DFT results

DFT-PBE gives Nb3Mo3PtAl (R3) (+2% uniaxial strain along [0001], other dimensions held) a density of states within about 0.2 eV of the Fermi level of 1.293 states/eV per atom, an energy relative to the unstrained cell of 5.649 meV/atom and a uniaxial stress, positive in tension of 5.682 GPa.
TPSS gives palladium diselenide (Pa-3) (+1.5% equibiaxial strain in (110)) a density of states within about 0.4 eV of the Fermi level of 0.586 states/eV per atom.
CHGNet 0.3.0 (machine-learned potential) gives GaInSb₂ (P3m1) a volume of 33 Å³/atom.
DFT-PBE gives HfS₈Ti₂V (Pmmm) (+2% equibiaxial strain in (100)) (remark: doubtful: the average over energy may be far from the value at the Fermi level itself, and can even change the other way) a density of states within about 0.4 eV of the Fermi level of 0.365 states/eV per atom and a spin polarisation near the Fermi level of 51.83 %.
DFT-PBE predicts that Ge2NPO (Cc) (+1.2% biaxial strain in the (001) plane) has a theoretical smallest direct gap of 2.243 eV.
PET-MAD-S 1.6 (machine-learned potential) gives CuLuOsY (F-43m) a shear modulus (Hill average) of 37.41 GPa, a Young's modulus (Hill average) of 100.3 GPa, an elastic constant C11 of 145.6 GPa, an elastic constant C12 of 84.50 GPa, an elastic constant C44 of 42.82 GPa and a Poisson's ratio (Hill average) of 0.341.
DFT-PBE gives N₃Nb₂Ti (P-3m1) a lattice constant a of 3.065 Å, a lattice constant c of 7.639 Å, a density of 7.369 g/cm³ and a mean distance to the nearest neighbour of 2.168 Å.
DFT (LDA) predicts that NaVS2 (R3m) has a net magnetic moment of 0.5 μB/atom.
DFT (LDA) predicts that 1T-TiSe2 (P-3m1) (at 1 GPa) has a density of states within about 0.2 eV of the Fermi level of 0.320 states/eV per atom and a mean Fermi velocity of 4.648 10⁵ m/s.
DFT-r2SCAN gives Te (Pm-3m) (-2% uniaxial strain along [110]) a density of states within about 0.2 eV of the Fermi level of 0.557 states/eV per atom, a mean Fermi velocity of 15.69 10⁵ m/s and a uniaxial stress, positive in tension of -0.405 GPa.
rSCAN gives Ba₂O₆SnZr (P4/mmm) (ε_biax = +1% in the (001) plane, all other strains zero) a theoretical smallest direct gap of 3.023 eV. Experiment gives unstrained BaZr0.5Sn0.5O3 (alloy, Pm-3m) a band gap of 4.2 eV (UV-vis diffuse reflectance at room temperature).
MACE-MPA-0 (machine-learned potential) gives Hf3NbO8 (I-42m) (-0.5% uniaxial strain along [001]) an energy relative to the unstrained cell of 0.246 meV/atom and a uniaxial stress, positive in tension of -1.466 GPa.
DFT-r2SCAN gives Ag₂F₇MnV (Imma) a net magnetic moment of 0.6 μB/atom.
DFT-PBE predicts that wurtzite GaAs (P63mc) (at 1 GPa) has a change in volume of -1.532 %.
DFT-r2SCAN predicts that LuNbC2 (R-3m) has a density of states at the Fermi level of 0.146 states/eV per atom.
DFT-PBEsol predicts that diamond cubic silicon (Fd-3m) has a volume of 20 Å³/atom. Experimentally, it has a volume of 20.02 Å³/atom (diffraction).
mBJ predicts that Li8HfO6 (R-3) has a theoretical band gap of 7.3 eV.
DFT-PBE predicts that N₄Nb₃Ta (Pmm2) has a density of 9.783 g/cm³, a mean distance to the nearest neighbour of 2.225 Å, a lattice constant a of 2.912 Å, a lattice constant b of 2.913 Å, a lattice constant c of 10.32 Å and a mean distance from the N site to its 6 nearest neighbours of 2.239 Å.
DFT-r2SCAN gives kesterite-type CZGSe a theoretical smallest direct gap of 0.288 eV. When Cu2ZnGeSe4 (I-4) is measured, the band gap is 1.38 eV (powder, diffuse reflectance).
DFT-PBE gives tungsten (Im-3m) (-3% equibiaxial strain in (001)) a density of states within about 0.2 eV of the Fermi level of 0.477 states/eV per atom, a mean Fermi velocity of 8.241 10⁵ m/s, an energy relative to the unstrained cell of 53.53 meV/atom and a mean in-plane stress, positive in tension of -18.61 GPa.
r²SCAN+D3(BJ)-ATM gives MgO₂Sn (P4/nmm) a formation energy of -2.0 eV/atom.
DFT-PBEsol gives AsGaInN (P3m1) ([0001] axis strained uniaxially by +2%) a density of states within about 0.2 eV of the Fermi level of 0.120 states/eV per atom, an energy relative to the unstrained cell of 3.339 meV/atom and a uniaxial stress, positive in tension of 3.065 GPa.
DFT-PBEsol predicts that AlGaP₂ (P-4m2) ([001] axis strained uniaxially by +0.75%) has a mean transverse strain of -0.240 %.
PET-OMat-S (machine-learned potential) gives MnN₂Pb₂ (I4/mmm) (remark: doubtful: it includes the strain energy of another functional's geometry) a formation energy of 0.6 eV/atom.
SevenNet-l3i5 (machine-learned potential) gives O₈SnZn₆ (Fm-3m) a volume of 11 Å³/atom.
MACE-MPA-0 (machine-learned potential) predicts that Co₃Fe₂Pt₂ (I4/mmm) (-1.5% equibiaxial strain in (100)) has a volume of 13 Å³/atom.
DFT-PBE gives AuCuSn2 (R3) a formation energy of -0.1 eV/atom.
GW (G₀W₀@PBE) gives Mo₃S₆Se₂W (Pm) ([010] axis strained uniaxially by -1%) a theoretical smallest direct gap of 1.824 eV.
SevenNet-l3i5 (machine-learned potential) predicts that PbZnTe2 (R-3m) has a lowest optical phonon at the zone centre (negative if imaginary) of -59.61 cm⁻¹.
Tersoff (force field) gives GeSi (Cc) a volume of 21 Å³/atom.
DFT-PBEsol gives Mn₃Ni₃Sn₂ (Amm2) (-2.4% equibiaxial strain in (001)) a lattice constant a of 4.100 Å, a lattice constant b of 5.209 Å, a lattice constant c of 9.572 Å, a density of 9.395 g/cm³, a mean distance to the nearest neighbour of 2.495 Å and a shortest distance from Ni to its first shell of neighbours of 2.480 Å.
rVV10 gives ScVBr6 (P-31m) (+1% uniaxial strain along [1-100]) a density of states within about 0.2 eV of the Fermi level of 0.733 states/eV per atom, a spin polarisation near the Fermi level of 100 %, a largest spin moment on one atom of 1.822 μB, an energy relative to the unstrained cell of 0.191 meV/atom and a uniaxial stress, positive in tension of 0.219 GPa.